With r2SCANh, we obtain for LaHgGaTiO₆ (Pc) a calculated min. direct gap of 2.93 eV, a bandgap calculated with spin–orbit coupling (SOC) of 2.91 eV, a ρ_calc of 7.96 g/cm³ and an energy above the convex hull of competing phases of 69 meV atom⁻¹. Calculations on phosphorus trifluoride (Pnma) with PBE0 yield a calculated min. direct gap of 8.09 eV, a ρ_calc of 1.45 g/cm³ and an energy above the convex hull of competing phases of -1 meV atom⁻¹. With HSE06+D3, we obtain for gallium iodate (P6₃) a calculated min. direct gap of 5.02 eV, a ρ_calc of 5.34 g/cm³ and an energy above the convex hull of competing phases of -35 meV atom⁻¹. When Ga(IO3)3 (P63) is measured, the optical gap is 3.94 eV (at an unstated temperature, by optical measurement). With HSE06 hybrid DFT, we obtain for Ge₄Si (P4₁2₁2) a calculated min. direct gap of 2.08 eV. Experimentally, Si0.2Ge0.8 (hexagonal (lonsdaleite, 2H) random alloy, P63/mmc) has a band gap of 0.57 eV (nanostructure, 4 K, photoluminescence).